Computed values

When lead iron tantalate (Pmm2, No. 25) (under uniaxial strain of +2% in the [001] direction) is calculated with PBEsol (remark: not the ground state), the net magnetic moment μ is 0.41 Bohr magnetons per atom. We ran HSE06 on MgO4V2 (R3m, No. 160) (remark: not the ground state) and found that its net magnetic moment μ is 0.57 Bohr magnetons per atom. When CoNd2O4 (I4/mmm, No. 139) is calculated with PBEsol+SOC (remark: doubtful), the net magnetic moment μ is 0.55 Bohr magnetons per atom. When NiZrGeAs (P4/nmm) (at 2 GPa) is calculated with TASK (remark: doubtful: differences from other cells or methods may come from unequal k-meshes, smearings or other settings), the net magnetic moment μ is 0.09 Bohr magnetons per atom. When Heusler Co2FeSi is calculated with r²SCAN, the net magnetic moment μ is 1.50 Bohr magnetons per atom. In experiments on Co2FeSi (Fm-3m), the saturation moment per atom is 1.5 μB (L2_1, ordered bulk samples). When FePtSe (P-3m1, No. 164) is calculated with rSCAN, the net magnetic moment μ is 0.95 Bohr magnetons per atom. We ran optPBE-vdW on MnCo4Al5 (P4/mmm) and found that its net magnetic moment μ is 0.17 Bohr magnetons per atom. We ran TASK on Pr2Zr2O5S2 (I4/mmm) (at 5 GPa) and found that its net magnetic moment μ is 0.36 Bohr magnetons per atom. We ran PBEsol+SOC on S2Se2VZr (C2/m, No. 12) and found that its net magnetic moment μ is 0.18 Bohr magnetons per atom. When Cr3Cu2SbSe8 (R-3m, No. 166) (collinear up-up-down state) is calculated with HSE06, the net magnetic moment μ is 0.20 Bohr magnetons per atom. When HfS8Sn2V (P3m1, No. 156) (+1% (0001) biaxial strain) is calculated with MVS, the net magnetic moment μ is 0.08 Bohr magnetons per atom. When Fe3Ni6PdPt2 (Pmm2, No. 25) (at p = 5 GPa) is calculated with r²SCAN, the net magnetic moment μ is 1.26 Bohr magnetons per atom. When NiRh2 (C2/m, No. 12) (using the Co2Ni cell parameters) is calculated with r²SCAN, the net magnetic moment μ is 0.38 Bohr magnetons per atom. We ran HSE06 on Co2O (Pnnm) and found that its net magnetic moment μ is 1.46 Bohr magnetons per atom. When Cu3MnZn4 (P4/mmm, No. 123) (+1.5% (100) biaxial strain, out-of-plane dimension fixed) is calculated with r²SCAN, the net magnetic moment μ is 0.48 Bohr magnetons per atom. We ran LDA (VWN) on Ge2Pd2U (I4/mmm, No. 139) (remark: not the ground state) and found that its net magnetic moment μ is 0.42 Bohr magnetons per atom. When gamma-nickel (+1% (110) biaxial strain) is calculated with PBEsol+SOC, the net magnetic moment μ is 0.61 Bohr magnetons per atom. Measurements on unstrained Ni (Fm-3m) find a saturation moment per atom of 0.62 μB (experimental value quoted from the CRC Handbook). When BrCs2F6Fe (I4/mmm, No. 139) (under uniaxial strain of +1.2% in the [110] direction) is calculated with HSE12, the net magnetic moment μ is 0.50 Bohr magnetons per atom. When CuCo7 (P-6m2) is calculated with r²SCAN+rVV10, the net magnetic moment μ is 1.56 Bohr magnetons per atom. When Co5Si (Cmmm, No. 65) (FM) is calculated with MGGAC, the net magnetic moment μ is 1.33 Bohr magnetons per atom. When Co3CuN (Pm-3m) is calculated with vdW-DF-C09, the net magnetic moment μ is 0.70 Bohr magnetons per atom. When Cr3Sn (Pm-3n) (on the lattice of Cr3Al) is calculated with r²SCAN, the net magnetic moment μ is 0.00 Bohr magnetons per atom. We ran revTPSS on CuMoO4 (Cmmm, No. 65) and found that its net magnetic moment μ is 0.14 Bohr magnetons per atom. When Cu3Fe2Ge (P63/mmc, No. 194) is calculated with PBEsol, the net magnetic moment μ is 0.84 Bohr magnetons per atom.